Computed values

orthorhombic ordered Mg0.75Zn0.25O [Imm2], -2% axial strain in the [100] direction; GGA-PBEsol; effective mass of electrons 0.30 m₀
hexagonal WZrC2 [P-6m2], +1.2% axial strain in the [1-100] direction; SevenNet-0 (machine-learned potential); volume per atom 12 A^3/atom
trigonal Zn8S3Se3Te2 [P3m1]; PET-OMat-S (machine-learned potential); elastic stiffness c44 20.47 GPa
tetragonal Ti2NaCAs [P4mm], constrained to the NaTi2CP lattice; GGA-PBEsol; lowest optical phonon frequency at Γ (imaginary shown as negative) 123.7 1/cm
monoclinic ordered Cd0.5Zn0.5O [Cm], Cm-ordered, unlike-pair fraction 50%; r²SCAN; volume per atom 14 A^3/atom
matlockite-type SrFBr, [001]–[110] shear strain: +1.8%; LDA; harmonic average of the effective mass of holes over crystal directions 1.037 m₀; strain energy 0.670 meV/atom; shear stress 0.591 GPa
NbIr [Pmma], on the lattice of WIr; GGA-PBEsol; average nearest-neighbor distance 2.687 Å; average distance from the Nb site to its 12 nearest neighbors 2.757 Å
monoclinic PbAg3P7 [P21/m]; LDA; volume per atom 19 A^3/atom
Hf2PtNiSn2 [R3m], +1.5% biaxial strain in the (0001) plane; MACE-MPA-0 (machine-learned potential); volume per atom 21 A^3/atom
trigonal SnLi2N2 [P-3m1], +0.5% axial strain in the [0001] direction; GGA-PBEsol; volume per atom 10 A^3/atom
cubic AlNaRb2F6 [Fm-3m], constrained to the K2NaAlF6 lattice; PBE0@PBE; calculated min. direct gap 10.82 eV
orthorhombic PbGeS2 [Pmc21], -1.5% axial strain along [100] at fixed cross-section; optB88-vdW; harmonic average of the effective mass of holes over crystal directions 2.197 m₀; strain energy 1.284 meV/atom; uniaxial stress σ (positive in tension) -1.119 GPa
α-cristobalite SiO2 [P41212]; GGA-PBE; B0 15 GPa; vs lab value: bulk modulus = 11.5 GPa (single crystal, X-ray diffraction under pressure)
tetragonal K2HF [P4/mmm], biaxial ε∥ = +2%, (110) plane; GGA-PBEsol; effective mass of electrons 0.73 m₀
monoclinic SnHfS4 [P2/m]; PBE+D3(BJ); lowest optical phonon frequency at Γ (imaginary shown as negative) 45.09 1/cm
theta-CuGa2 [P4/mmm], +1% uniaxial strain along [110]; GGA-PBE; average strain perpendicular to the loading direction -0.203 %
trigonal GaInPSb [P3m1], constrained to the InGaAsSb lattice; PET-OMAD-S (machine-learned potential); arithmetic mean of the Voigt and Reuss shear moduli 26.15 GPa; E_Hill 65.03 GPa; elastic stiffness c11 78.98 GPa; elastic stiffness c12 28.22 GPa; elastic stiffness c13 18.66 GPa; elastic stiffness c33 91.46 GPa
rhombohedral CrAgS2 [R3m]; GGA-PBE; elastic stiffness c44 19.92 GPa; highest spin moment of any atom 2.887 μ_B; Poisson's ratio (Voigt–Reuss–Hill average) 0.337; longitudinal sound speed in the polycrystalline material 4.805 km s⁻¹; polycrystalline transverse sound velocity 2.382 km s⁻¹; Debye temperature from elastic constants 301.4 K; vs lab value: ordered moment = 2.66 μB (for Cr, 1.5 K, neutron powder diffraction)
tetragonal Nb2CoO6 [P42/mnm]; GGA-PBE; effective mass of electrons 2.84 m₀
hexagonal PbSc2CuO6 [P-6m2]; GGA-PBE; mass density 5.903 g/cm³; average nearest-neighbor distance 2.049 Å; a-axis lattice constant 3.632 Å; c 11.24 Å; average distance from the Cu site to its 5 nearest neighbors 1.992 Å
TiCoGa5 [P4/mmm]; rev-vdW-DF2; N(E) within ~0.2 eV of EF 0.416 states/eV per atom
hexagonal HfBaSi3O9 [P-6c2], biaxial ε∥ = +0.8%, (0001) plane; r²SCAN; harmonic average of the effective mass of holes over crystal directions 2.855 m₀; strain energy 0.826 meV/atom; mean in-plane stress σ∥ (positive = tensile) 1.435 GPa
hexagonal K2Cs [P63/mmc], biaxial ε∥ = -1%, (0001) plane; LDA; strain perpendicular to the (0001) plane 0.698 %
monoclinic S3Cl2 [P21/c]; PBE+D3(BJ) (remark: doubtful); harmonic average of the effective mass of holes over crystal directions 1.462 m₀
emplectite (BiCuS2), biaxial ε∥ = +3.6%, (001) plane; HSE03; calculated band-gap energy 0.9 eV; vs lab value: unstrained BiCuS2 (Pnma): band gap = 1.65 eV (approximate value)
trigonal WCrN2 [P-3m1]; GGA-PBEsol (remark: doubtful); a-axis lattice constant 2.772 Å; c 5.389 Å; mass density 12.22 g/cm³; average nearest-neighbor distance 2.063 Å
cubic Ti2SrBaO6 [Fm-3m], biaxial ε∥ = +0.5%, (001) plane; GGA-PBEsol; calculated band-gap energy 1.8 eV; vs lab value: Ba0.5Sr0.5TiO3 (alloy, Pm-3m): optical gap = 3.2 eV (film, spin-coated at 8000 rpm on Si(100), annealed 850 C, reflectance Tauc plot)
hexagonal Ga2PBr [P-6m2]; LDA; effective mass of electrons 0.70 m₀
hexagonal Ga2InN3 [P63mc]; GGA-PBE; arithmetic mean of the Voigt and Reuss shear moduli 78.54 GPa; E_Hill 200.1 GPa; elastic stiffness c11 255.5 GPa; elastic stiffness c12 95.66 GPa; elastic stiffness c13 79.77 GPa
monoclinic AlBNSb [Cm], -1.5% axial strain in the [010] direction; r²SCAN; volume per atom 16 A^3/atom
SnTiHf2S8, 2D sheet, ΔL/L0 = +1.5% along the in-plane direction orthogonal to a shortest lattice vector, other dimensions clamped; HSEsol; calculated min. direct gap 1.764 eV
Sn7GeO8 [Cm]; LDA; formation energy -1.2 eV per atom